Calculated properties

Nb2CSb MAX phase (space group P63/mmc)
functional: DFT-PBEsol
volume per atom: 15.5 A^3/atom

Heusler FeCo2Ge (space group Fm-3m), +2.4% axial strain in the [110] direction
functional: DFT (LDA)
magnetization M: 1.19 μB per atom
measured: unstrained FeCo2Ge (Fm-3m): saturation moment per atom 1.498 μB (polycrystal, saturation magnetization)

ScZr2PdCu2Al3 (space group Amm2)
functional: AM05
formation energy from the elements: -0.56 eV/atom

Pb3SnS4 (space group C2/m), (001)-plane biaxial strain: -1.5%
functional: HSE03
remark: doubtful: the gap is so narrow that the bands may be crossed or inverted
theoretical direct gap E_g,dir: 0.287 eV

Os2AlInO8 (space group P-1)
functional: MACE-MPA-0 (machine-learned potential)
formation energy from the elements: -1.63 eV/atom

WCr2 (space group Fd-3m)
functional: SevenNet-l3i5 (machine-learned potential)
formation energy from the elements: -0.04 eV/atom

YPt2Ag (space group I4/mmm)
functional: r²SCAN+SOC
near-Fermi-level density of states (DOS, window half-width ≈ 0.2 eV): 0.298 states/eV per atom
avg. Fermi velocity v_F: 6.655 10⁵ m/s

MgZn5S2Se4 (space group Cm), -0.5% axial strain in the [001] direction
functional: DFT-r2SCAN
remark: without LO-TO splitting
ω_max(Γ): 350 1/cm

Cs2Rb2Mg3CdP4 (space group Fmm2)
functional: DFT-PBEsol
remark: doubtful
static dielectric constant κ: 12.3

NiAuSn (space group I4/mmm)
functional: LDA (VWN)
near-Fermi-level density of states (DOS, window half-width ≈ 0.2 eV): 0.668 states/eV per atom

Ag4O3 (space group I41/amd)
functional: DFT-PBEsol
remark: without LO-TO splitting
ω_max(Γ): 537 1/cm

Mo3ZrSe8 (space group P-3m1), lattice parameters set to Hf3ZrSe8 values
functional: DFT (LDA)
magnetization M: 0.00 μB per atom

Sr2ScSbO6 (space group R-3)
functional: SevenNet-0+D3(BJ) (machine-learned potential)
volume per atom: 13.2 A^3/atom

Y2Pt3PdGa2 (space group P3m1)
functional: PET-OMAD-S (machine-learned potential)
remark: without LO-TO splitting
ω_max(Γ): 187 1/cm

YCd2PO6 (space group R-3)
functional: HISS
v_t (polycrystal): 3.756 km s⁻¹
Debye temperature derived from elastic moduli: 562.1 K

tungsten digermanide (space group I4/mmm), (001)-plane biaxial strain: +1%
functional: DFT-HSE06
volume per atom: 15.2 A^3/atom